Calculated properties

BiYO3 [#148]; HSE06+D3(BJ); V/N 15 Å3/atom
GeSi2 [I-4m2]; PET-OMAD-S (machine-learned potential) (remark: without LO-TO splitting); highest phonon wavenumber at q = 0 (without LO–TO splitting) 474 1/cm
KLi2As [#166]; r2SCAN; E_f -0.7 eV per atom
In3Ga3AlAs7 [#160]; PET-MAD-S 1.6 (machine-learned potential); V/N 25 Å3/atom
Ba2CaMgN8 [C2]; TPSS; DOS within ~0.4 eV of EF 0.498 states/eV per atom
Ti2RuZn [#123], uniaxial [001] strain of +1%; PBEsol; lowest ω_opt(Γ) (< 0 if imaginary) 154.8 1/cm
calcite-type scandium borate; PBEsol; V/N 10 Å3/atom [observed: volume = 9.93 Å³/atom (diffraction)]
Zr4Si2CN [P-3m1], -0.75% biaxial strain in the (0001) plane; MACE-MPA-0 (machine-learned potential); V/N 16 Å3/atom
Nb2IrRh [#123]; r2SCAN; E_f -0.5 eV per atom
In4Sb3Bi [#38]; r2SCAN+D3(BJ)+SOC; V/N 36 Å3/atom
Y2InP [R-3m]; r2SCAN; V/N 26 Å3/atom
MnFe2Si3 [#65]; r2SCAN (remark: without LO-TO splitting); highest phonon wavenumber at q = 0 (without LO–TO splitting) 449 1/cm
Ba4Zn5Bi [#12]; PET-MAD-S 1.6 (machine-learned potential); E_f -0.3 eV per atom
wurtzite zinc(II) selenide, under 2 GPa; PET-OMAD-S (machine-learned potential); V/N 22 Å3/atom [observed: ZnSe (P63mc) at ambient pressure: volume = 22.39 Å³/atom (diffraction)]
ordered KAgSe0.5Te0.5 [#187]; PBEsol; VRH shear modulus G 15.82 GPa; Hill Young's modulus EH 40.21 GPa; stiffness matrix element C11 81.61 GPa; stiffness matrix element C12 42.57 GPa; stiffness matrix element C13 12.14 GPa; stiffness matrix element C33 25.35 GPa
YTiO [#129], using the ScTiO cell parameters; PBEsol+DMFT; calculated band gap 0.0 eV
MgPd5 [Cmmm], +1.2% biaxial strain in the (001) plane; HSE06; calculated band gap 0.0 eV
Ti2NiAg [#123], using the Sc2NiAg cell parameters; PBEsol; intraband plasma frequency ωp (E ∥ c) 3.457 eV; (ρλ)_avg over directions 8.956 10⁻¹⁶ Ω m²; product of resistivity and electron mean free path in the ab plane 7.884 10⁻¹⁶ Ω m²; ρλ along the c-axis 12.30 10⁻¹⁶ Ω m²
Ti3Zn2NiInAl2 [#38]; optPBE-vdW; E_f -0.3 eV per atom
Tm2In [P63/mmc]; PBEsol; V/N 27 Å3/atom [observed: volume = 26.58 Å³/atom (diffraction)]
Cs2LiTlCl6 [#225], biaxially strained by +1.5% in the (001) plane; r2SCAN; strain energy Es 1.306 meV per atom; mean in-plane normal stress in the tension-positive convention 0.466 GPa
yttrium niobate [#65]; r2SCAN0; calculated band gap 5.0 eV [observed: YNbO4 (monoclinic fergusonite, C2/c): band gap = 4.56 eV (powder, 300 K, diffuse reflectance)]
Li2TlBiO4 [I-42m]; MACE-MPA-0 (machine-learned potential); E_f -1.4 eV per atom
Mg2RuIn [#194]; MACE-MPA-0 (machine-learned potential) (remark: without LO-TO splitting); highest phonon wavenumber at q = 0 (without LO–TO splitting) 263 1/cm
Ag2SnTeO6 [#146]; RS-DDH+SOC; calculated band gap 2.4 eV
Sr2CaO3 [#164]; SOGGA; calculated band gap 3.1 eV
Ni2CuZn [#12]; HSE06 (remark: doubtful); lowest ω_opt(Γ) (< 0 if imaginary) -153.2 1/cm
Ca4N2ClI [R-3m], +2.4% biaxial strain in the (11-20) plane; PBEsol (remark: without LO-TO splitting); highest phonon wavenumber at q = 0 (without LO–TO splitting) 474 1/cm
K2CuGaF6 [#12]; r2SCAN+D4; static k value 4
Cu2Al [#225]; PBEsol (remark: doubtful: the cell is unstable against strain in DFT); stiffness matrix element C11 87.10 GPa; stiffness matrix element C12 105.2 GPa; stiffness matrix element C44 -1.62 GPa
InNbO3 [#160]; MACE-MPA-0 (machine-learned potential); lowest ω_opt(Γ) (< 0 if imaginary) 81.85 1/cm
Al4AsS3 [#139]; HSE06; calculated band gap 0.0 eV